Task: estimate the PBEsol result for CoNi3Si4 (Pm, #6) ((010) in-plane biaxial strain of +3%).
Answer: volume 11.9 Å³ per atom

Q: What does SCAN give for Mn2AuNiSb2 (P-62m, #189)?
A: The density of states within about 0.4 eV of the Fermi level is 0.392 states/eV per atom, the spin polarisation near the Fermi level is 7.75 % and the largest spin moment on one atom is 4.195 μB.

Task: estimate the EAM (force field) result for Pt4Au3 (R3m) (remark: without LO-TO splitting).
Answer: highest zone-center phonon frequency 155 cm⁻¹

Task: estimate the PBEsol result for NaLaZr2O6 (P4/mmm, #123).
Answer: density 5.324 g/cm³, mean distance to the nearest neighbour 2.207 Å, lattice constant a 4.066 Å, lattice constant c 8.306 Å and mean distance from the Zr site to its 6 nearest neighbours 2.064 Å

Q: What does WC give for Ba2TiPbO6 (P4/mmm)?
A: The mean electron effective mass is 0.27 electron masses.

Q: What does PBE give for lithium oxide (Fm-3m, #225) ((111)-plane biaxial strain: +2%, cell clamped out of plane)?
A: The energy relative to the unstrained cell is 3.858 meV/atom and the mean in-plane stress, positive in tension is 3.451 GPa.

Task: estimate the PBE result for Sr3CuFe2O6 (P4/mmm, #123) (+0.75% [100] uniaxial strain).
Answer: volume 13.8 Å³ per atom

Q: What does PW91 give for CoPd (R-3m, #166)?
A: The net magnetic moment is 1.06 μB per atom.
Experimentally, CoPd (phase not stated) has a saturation moment per atom of 1.16 μB.

Q: What does PBEsol give for yttrium tantalate (I-4m2, #119)?
A: The volume is 14.6 Å³ per atom.
When YTaO4 (P2/c) is measured, the volume is 12.21 Å³/atom (diffraction).

Q: What does PET-OMat-S (machine-learned potential) give for an atomically thin sheet of WMoSe4 (uniaxial Δa/a0 = +2.4%, with a the shortest lattice vector)?
A: The energy relative to the unstrained cell is 5.126 meV/atom and the uniaxial stress, positive in tension is 2.088 N/m.

Q: What does PBEsol give for ScAlO3 (R-3) (R3 order with 36% unlike pairs)?
A: The density is 3.943 g/cm³, the mean distance to the nearest neighbour is 1.957 Å, the lattice constant a is 5.057 Å and the lattice constant c is 27.38 Å.
In the lab, ScAlO3 (perovskite, Pnma) shows a density of 4.28 g/cm³.

Task: estimate the r2SCAN result for Hf2Ti3C5 (R-3m, #166).
Answer: volume 11.1 Å³ per atom